Cd$_{2}$MnOF$_{4}$ [Cmcm] | PBE+U | atomic volume: 16.7 A^3/atom
kieserite-type MgH$_{2}$SeO$_{5}$ [C2/c], +3% uniaxial strain along [010], other dimensions held | DFT-PBE | calculated min. direct gap: 3.340 eV
SnF$_{2}$Br$_{2}$ [Cmmm], +1.2% biaxial strain in the (010) plane | rVV10 | effective mass of electrons: 0.33 m_0
ordered Bi$_{2}$Se$_{0.5}$S$_{0.5}$ [P$\bar{3}$m1] | rev-vdW-DF2 | atomic volume: 30.1 A^3/atom
NdGa [Cmcm], +1% biaxial strain in the (010) plane | DFT-PBE | density of electronic states g(E) within roughly 0.2 eV on either side of the Fermi level: 2.488 states/eV per atom | average Fermi velocity: 1.145 10⁵ m/s | spin polarisation in the vicinity of the Fermi level: 52.84 % | largest on-site spin moment: 3.149 μB | ΔE vs. the undeformed cell: 0.960 meV/atom | mean in-plane stress σ$_{∥}$ (positive = tensile): 0.641 GPa
Ba$_{2}$AlTaO$_{6}$ (barium aluminum tantalum oxide) [P4/mmm], -2% biaxial strain in the (001) plane | DFT-PBEsol | ΔE vs. the undeformed cell: 12.18 meV/atom | mean in-plane stress σ$_{∥}$ (positive = tensile): -7.664 GPa
TaAg3 [Pm-3m], +1.5% uniaxial strain along [111] | DFT-PBE | density of electronic states g(E) within roughly 0.2 eV on either side of the Fermi level: 1.881 states/eV per atom | stress along the uniaxial loading direction (positive for tension): 1.665 GPa
rutile NbO$_{2}$ | RPBE | atomic volume: 12.2 A^3/atom; vs measured: NbO2 (I41/a): volume = 11.72 Å³/atom (diffraction)
Hf3NbTi2C6 [C2/m] | PET-MAD-S 1.6 (machine-learned potential) (remark: without LO-TO splitting) | highest Γ-point phonon frequency: 702 cm⁻¹
CdCO [I2$_{1}$2$_{1}$2$_{1}$] | DFT-PBEsol | a-axis lattice constant: 3.726 angstrom | cell parameter along the c axis: 8.641 angstrom | theoretical density: 4.503 g/cm^3 | average nearest-neighbor distance ⟨d$_{NN}$⟩: 1.678 angstrom | distance from carbon to the closest atom in its first coordination shell: 1.429 angstrom | longest center-to-vertex distance in the C coordination polyhedron: 1.429 angstrom
SbGaNAs [Pmm2] | MACE-MPA-0 (machine-learned potential) | lowest zone-centre optic mode frequency (negative when imaginary): -99.78 cm⁻¹
Cs$_{2}$AgTaS$_{4}$ (cesium silver tantalum sulfide) [Fddd], +3% uniaxial strain along [100], other dimensions held | DFT-PBEsol (remark: doubtful) | effective mass of electrons: 2.66 m_0
In$_{8}$Te$_{3}$Se$_{3}$S$_{2}$ [P3m1] | PBE+D3(BJ) | a-axis lattice constant: 4.109 angstrom | cell parameter along the c axis: 33.68 angstrom | theoretical density: 5.403 g/cm^3 | average nearest-neighbor distance ⟨d$_{NN}$⟩: 2.701 angstrom | distance from sulfur to the closest atom in its first coordination shell: 2.590 angstrom | longest center-to-vertex distance in the S coordination polyhedron: 2.595 angstrom
ordered WSe$_{1.75}$S$_{0.25}$ [Cm] | HSE06@PBE | calculated bandgap energy: 1.25 eV
γ-Ge3N4 [Fd-3m] | DFT-PBEsol | atomic volume: 10.0 A^3/atom
MgGa2S4 [Cccm] | DFT-PBEsol | calculated min. direct gap: 2.342 eV
Cd3S2Se [P3m1] | DFT-r2SCAN | theoretical density: 5.003 g/cm^3 | average nearest-neighbor distance ⟨d$_{NN}$⟩: 2.564 angstrom | a-axis lattice constant: 4.219 angstrom | cell parameter along the c axis: 20.68 angstrom | ⟨d$_{NN}$⟩ (Cd site, 4-fold coordination): 2.585 angstrom
wurtzite BeTe | PET-MAD-S 1.6+D3(BJ) (machine-learned potential) | stiffness matrix element C44: 30.18 GPa | ν$_{H}$: 0.232 | polycrystalline P-wave velocity: 4.571 km/s | v$_{t}$ (polycrystal): 2.701 km/s | Debye temperature from elastic constants: 316.7 K
ordered InP$_{0.5}$As$_{0.5}$ [P$\bar{4}$m2], +3% biaxial strain in the (001) plane | GFN1-xTB (tight binding) | lowest zone-centre optic mode frequency (negative when imaginary): 40.35 cm⁻¹
V5CoAs3 [P63/mcm] | DFT-PBE | calculated E$_{CBM}$ − E$_{VBM}$ over the mesh k-points only (may exceed the true E$_{g}$, taken as 0 if below 0.1 eV): 0.00 eV
RuCoSi$_{4}$ (ruthenium cobalt silicide) [R$\bar{3}$m] | DFT-PBE (remark: doubtful: it includes the strain energy of another functional's geometry) | ΔE$_{f}$: -0.34 eV/atom
MoTe2 [Pa-3] | AM05 | magnetization M: 0.66 μB per atom
PTaO4 [Cmmm], +1% uniaxial strain along [010] | DFT-PBEsol | atomic volume: 9.5 A^3/atom
CuFe [P-6m2], -2% biaxial strain in the (10-10) plane | MACE-MPA-0 (machine-learned potential) | ΔE vs. the undeformed cell: 6.027 meV/atom | mean in-plane stress σ$_{∥}$ (positive = tensile): -4.230 GPa
LaPdBiSb (lanthanum palladium bismuth antimonide) [P4/nmm] | DFT-PBEsol | density of electronic states g(E) within roughly 0.2 eV on either side of the Fermi level: 0.639 states/eV per atom
Li$_{2}$PtF$_{6}$ (lithium platinum fluoride) [P4$_{2}$/mnm], +2% biaxial strain in the (001) plane | mBJ (remark: doubtful) | effective mass of electrons: 3.14 m_0
MoSeTe, sheet, +1.5% uniaxial strain in its plane, at right angles to a shortest lattice vector, other dimensions held | rSCAN (remark: doubtful) | electron affinity (EA): 4.56 eV
tetragonal HfSnTe4 (hafnium tin telluride) [I-4, No. 82] | PBE0@PBE | calculated bandgap energy: 1.56 eV
CrOBr, sheet, +3% biaxial strain in its plane | optB86b-vdW | effective mass of electrons: 0.88 m_0
Ag$_{6}$FeO$_{4}$ (silver iron oxide) [P6$_{3}$mc] | PBE+U | largest on-site spin moment: 4.120 μB
Pt [Fm-3m], -1.2% biaxial strain in the (111) plane | DFT (LDA) | density of states at the Fermi level: 1.801 states/eV per atom | average Fermi velocity: 4.394 10⁵ m/s | ΔE vs. the undeformed cell: 4.886 meV/atom | mean in-plane stress σ$_{∥}$ (positive = tensile): -4.773 GPa
Pb$_{2}$Hg$_{2}$S$_{3}$Se [P3m1] | DFT-PBE | effective mass of electrons: 0.13 m_0